First-principles data

We ran PBEsol+D3(BJ) on Ga2AlP2Sb [I-4m2] (at 3 GPa) and found that its atomic volume is 21.7 Å³ per atom. In experiments on unstrained In2S3 (beta, I41/amd), the highest zone-centre phonon is 368 cm⁻¹ (300 K, Raman). When In2S3 [R-3c] (-3% biaxial strain in the (11-20) plane) is calculated with MACE-MPA-0 (machine-learned potential) (remark: without LO-TO splitting), the ω_max(Γ) is 333 cm⁻¹. We ran r²SCAN on Ba4AsBr2Cl3 [Imm2, #44] and found that its atomic volume is 38.4 Å³ per atom. We ran WC on LaSc5N6 [P-3m1] and found that its density of states N(E) averaged over approximately E_F ± 0.4 eV is 0.081 states/eV per atom. We ran MACE-MPA-0 (machine-learned potential) on Ga2SiS [I-42d, #122] and found that its G_H is 27.23 GPa, its VRH-averaged elastic modulus E is 71.40 GPa, its C11 is 100.3 GPa, its C12 is 52.76 GPa, its C13 is 46.88 GPa and its C33 is 79.23 GPa. When Ta2WCu [Fm-3m, #225] is calculated with PET-OMat-S (machine-learned potential) (remark: without LO-TO splitting), the ω_max(Γ) is 176 cm⁻¹. When Ti3NbNi2 [Fmm2, #42] is calculated with HSE06, the E_form is -0.22 eV atom⁻¹. When CaBi2O6 [P-31m, #162] (ε_biax = -0.5% in the (0001) plane) is calculated with BLYP+D3(BJ) (remark: doubtful: it relaxed to a cell whose proportions differ from the given one's by over 8%), the lowest ω_opt(Γ) (< 0 if imaginary) is 49.49 cm⁻¹.